DFT results

monoclinic Ba(IO$_{3}$)$_{2}$ (C2/c)
functional: DD-r²SCANH with spin-orbit coupling
calculated band gap: 6.21 eV

tetragonal ScTiN$_{2}$ (P4/mmm)
functional: DFT (r2SCAN)
formation energy: -2.01 eV per atom

cubic Mg$_{31}$ZnO$_{32}$ (Pm$\bar{3}$m), temperature: 300
functional: Boltzmann equation in r²SCAN
mean width of the phonons, as a share of their frequency, at 300 K by the Boltzmann equation in r2SCAN: 0.81 %

tetragonal TiW$_{8}$Bi (P4/nmm)
functional: DFT (r2SCAN)
density: 16.50 g/cm³
energy above competing phases: 44 meV/atom
cohesive energy: 7.09 eV/atom
states at Fermi level: 0.57 per eV per atom

orthorhombic NaMgBi (Pbca)
functional: DFT (r2SCAN)
shear modulus: 17 GPa
Young's modulus: 43 GPa

monoclinic K$_{2}$PrSbS$_{4}$ (102) surface (P2$_{1}$)
functional: r²SCAN+rVV10
surface energy: 0.43 J/m²

cubic AgSbTe$_{2}$ (Fd$\bar{3}$m)
functional: DFT (r2SCAN)
volume: 28.4 Å³ per atom
measured: AgSbTe2 (P4/mmm): volume = 27.91 Å³/atom (293 K, diffraction)

rhombohedral K$_{2}$Na$_{2}$ZnAs$_{2}$ (R$\bar{3}$m)
functional: hybrid DFT (HSE06)
calculated least direct gap: 1.52 eV

tetragonal BeCO$_{3}$ (P4$_{1}$22)
functional: hybrid DFT (HSE06)
calculated band gap: 8.10 eV

tetragonal Nb$_{11}$Bi$_{2}$ (I4/mmm)
functional: DFT (PBEsol)
formation energy: 0.00 eV per atom

AgCuB2Se4 (P2221)
functional: DFT (r2SCAN)
magnetic moment: 0.00 μB per atom

Hf2Zr2Os2PdPtSb4 (C2)
functional: DFT (r2SCAN)
volume: 21.2 Å³ per atom

NaMgBSe3 (Pnma)
functional: HSEsol
electronic permittivity: 4.25
lowest optical vibration at Γ: 17 cm⁻¹
highest vibration at Γ, with the longitudinal shift: 793 cm⁻¹

trigonal LiTi$_{5}$C$_{4}$O$_{2}$ (P$\bar{3}$m1)
functional: phonons alone in PBEsol, at 300 K
mean free path of electrons at 300 K: 20.2 nm

tetragonal HgGe$_{6}$SiSb$_{2}$ (I$\bar{4}$m2)
functional: DFT (r2SCAN)
magnetic moment: 0.00 μB per atom

TaC (P63/mmc)
functional: DFT (PBEsol)
shear modulus: 229 GPa
Young's modulus: 562 GPa
measured: TaC (B1, Fm-3m): shear modulus = 220 GPa (300 K); TaC (Fm-3m): Young's modulus = 560 GPa